{"formula": "Y2SiS", "sg": "No. 166", "xc": "HSEsol", "volume [Å³ per atom]": 23}
{"formula": "Sc3FeO", "sg": "No. 221", "xc": "DFT (PBEsol)", "volume [Å³ per atom]": 16}
{"formula": "LuZr3Al8", "sg": "No. 156", "xc": "DFT (r2SCAN)", "volume [Å³ per atom]": 18}
{"formula": "MnPd5", "sg": "No. 189", "xc": "HSEsol", "remark": "not the ground state", "volume [Å³ per atom]": 15}
{"formula": "Ca2AuIn", "sg": "No. 123", "xc": "DFT (r2SCAN)", "volume [Å³ per atom]": 26}
{"formula": "MgGa2Se3Te", "sg": "No. 1", "case": "uniaxially strained by +0.75% along [010]", "xc": "DFT (r2SCAN)", "volume [Å³ per atom]": 27}
{"formula": "Zr2CN4", "sg": "No. 164", "xc": "DFT (r2SCAN)", "volume [Å³ per atom]": 13}
{"formula": "ordered Sn0.25Si0.75", "sg": "No. 187", "case": "uniaxially strained by -0.5% along [0001]", "xc": "DFT (PBEsol)", "volume [Å³ per atom]": 23}
{"formula": "YFe2Ga2C", "sg": "No. 123", "xc": "SOGGA", "volume [Å³ per atom]": 13}
{"formula": "Li2SnGeSe2S2", "sg": "No. 42", "xc": "hybrid DFT (HSE06)", "volume [Å³ per atom]": 23}
{"formula": "Ta3Mo2Rh", "sg": "No. 123", "xc": "DFT (r2SCAN)", "volume [Å³ per atom]": 16}
{"formula": "KIrO2", "sg": "No. 194", "xc": "PET-OMAD-S (machine-learned potential)", "volume [Å³ per atom]": 13}
{"formula": "Sn4N", "sg": "No. 65", "xc": "TPSS", "volume [Å³ per atom]": 23}
{"formula": "Cs2HfF6", "sg": "No. 225", "xc": "hybrid DFT (HSE06)", "volume [Å³ per atom]": 23, "measured": "Cs2HfF6 (P-3m1): volume 19.65 Å³/atom (diffraction)"}
{"formula": "HgSc4As4Se", "sg": "No. 160", "case": "uniaxially strained by +1.5% along [11-20]", "xc": "SevenNet-l3i5 (machine-learned potential)", "volume [Å³ per atom]": 29}
{"formula": "ordered Mo0.75W0.25O3", "sg": "No. 1", "xc": "HISS", "volume [Å³ per atom]": 14}